AM05 run on Zr2AuAg in Pmmm finished: volume = 18.9 Å³ per atom
PBEsol run on orthorhombic Tl3NaFr2Cl6 in Amm2 finished: volume = 36.0 Å³ per atom
HSE06 run on SrW2O6 in C2/m, -1.5% biaxial strain in the (001) plane finished: calculated smallest direct gap = 2.592 eV, energy relative to the unstrained cell = 6.102 meV/atom, mean in-plane stress, positive in tension = -4.753 GPa
BEEF-vdW run on hexagonal Al3Au2Sr in P6/mmm finished: volume = 20.6 Å³ per atom
HSE06 run on rhombohedral Ga4InPAs4 in R3m finished: calculated band gap = 0.91 eV
PBEsol run on monoclinic InBi2TeSe3Cl in Cm (remark: doubtful: the cell and its end members may not have kept one structure) finished: energy of mixing from Bi2InSe4Cl and Bi2InTe4Cl in the C2/m structure = 0.168 meV/atom
r2SCAN run on trigonal Al2GaAsN2 in P3m1 finished: density = 4.338 g/cm³, mean distance to the nearest neighbour = 2.039 Å, lattice constant a = 3.177 Å, lattice constant c = 19.84 Å, mean distance from the N site to its 4 nearest neighbours = 1.926 Å
PBEsol+DMFT run on MnHfCl6 in R-3 finished: largest lasting moment of a d shell in the paramagnet = 4.859 μB, largest instantaneous moment of a d shell = 4.873 μB
rev-vdW-DF2 run on orthorhombic Zn2SbTe in Amm2 finished: calculated band gap = 0.00 eV
PBEsol run on tetragonal Ga2SiSe in I-42d finished: bulk modulus = 62 GPa
r2SCAN run on monoclinic Ga2SeSTe in Cc finished: volume = 27.6 Å³ per atom
r2SCAN run on monoclinic HfCd3Mg3O8 in C2/m finished: static permittivity = 24.4
LDA run on orthorhombic Pt2Mo in Immm, -1.5% axial strain in the [100] direction finished: lowest optical phonon at the zone centre (negative if imaginary) = 110.1 cm⁻¹
LDA run on Sn3MgO4 in Amm2, +4.5% shear strain between [010] and [100] finished: calculated smallest direct gap = 1.902 eV
SOGGA11 run on rhombohedral Mg2SeTe in R-3m, +0.5% axial strain in the [1-100] direction finished: energy relative to the unstrained cell = 0.139 meV/atom, uniaxial stress, positive in tension = 0.445 GPa
r2SCAN run on tetragonal PtNiRh4La2B2 in I4/mmm finished: lowest optical phonon at the zone centre (negative if imaginary) = 41.42 cm⁻¹
PBEsol run on tetragonal AuCuCs2Cl6 in I4/mmm finished: elastic constant C33 = 32.46 GPa, elastic constant C44 = 8.13 GPa, Poisson's ratio (Hill average) = 0.271, longitudinal speed of sound in a polycrystal = 2.567 km/s, transverse speed of sound in a polycrystal = 1.440 km/s, elastic Debye temperature = 158.9 K
HSEsol run on orthorhombic SnHf2 in Cmmm finished: density of states within about 0.2 eV of the Fermi level = 0.464 states/eV per atom, shear modulus (Hill average) = 59.32 GPa, Young's modulus (Hill average) = 153.2 GPa, Poisson's ratio (Hill average) = 0.291, longitudinal speed of sound in a polycrystal = 4.013 km/s, transverse speed of sound in a polycrystal = 2.177 km/s
PBEsol run on monoclinic WMoTi4C4 in Pm, +1.5% (001) biaxial strain, out-of-plane dimension fixed finished: calculated band gap = 0.00 eV
RS-DDH run on monoclinic HgRb2Br3Cl in Cm, lattice parameters set to K2HgBr3Cl values finished: calculated band gap = 4.28 eV
PBEsol run on MgCd3Te3S in Cm finished: mean electron mass = 0.10 electron masses
HSE06 run on orthorhombic PbNi4Sc in Cmmm, lattice parameters set to ScNi4Ga values finished: density of states within about 0.2 eV of the Fermi level = 0.526 states/eV per atom
PET-OMat-S (machine-learned potential) run on tetragonal PtHfZr in P4/nmm, lattice parameters set to ZrTiPt values (remark: without LO-TO splitting) finished: top optical phonon = 251 cm⁻¹
GFN1-xTB (tight binding) run on orthorhombic Sn2Ge5C in Cmm2 (remark: without LO-TO splitting) finished: top optical phonon = 430 cm⁻¹
PBEsol+DMFT run on tetragonal GaTiZr2 in P4/mmm finished: largest lasting moment of a d shell in the paramagnet = 0.252 μB, largest instantaneous moment of a d shell = 1.661 μB, mass enhancement of the quasiparticles = 1.116
MACE-MPA-0 (machine-learned potential) run on tetragonal VTiGe in I4/mmm, +1% [100] uniaxial strain, lateral dimensions fixed finished: energy relative to the unstrained cell = 1.004 meV/atom, uniaxial stress, positive in tension = 2.092 GPa
PBEsol run on orthorhombic MnCdTe2 in Pmm2 (remark: not the ground state; doubtful: the gap is so narrow that the bands may be crossed or inverted) finished: calculated band gap = 0.03 eV [measured: MnCdTe2 (alloy, F-43m): band gap = 2.1 eV (293 K, optical absorption edge)]
PET-OMAD-S (machine-learned potential) run on LaPd2Al3 in P6/mmm finished: shear modulus (Hill average) = 51.19 GPa, Young's modulus (Hill average) = 131.3 GPa, elastic constant C11 = 158.1 GPa, elastic constant C12 = 55.79 GPa, elastic constant C13 = 73.26 GPa, elastic constant C33 = 195.9 GPa
HSE06 run on tetragonal In2NaRbSi2 in P4mm finished: calculated band gap = 0.00 eV
PET-OMat-S (machine-learned potential) run on rhombohedral Al2SrP2 in R-3m (remark: without LO-TO splitting) finished: top optical phonon = 429 cm⁻¹
PET-OMat-S+D3(BJ) (machine-learned potential) run on K2ZrH6 in P-62m finished: shear modulus (Hill average) = 26.33 GPa, Young's modulus (Hill average) = 64.59 GPa, elastic constant C11 = 65.95 GPa, elastic constant C12 = 21.17 GPa, elastic constant C13 = 17.46 GPa, elastic constant C33 = 120.3 GPa
WC run on tetragonal Au3Ni in I4/mmm finished: density of states within about 0.2 eV of the Fermi level = 0.599 states/eV per atom, mean Fermi velocity = 5.303 10⁵ m/s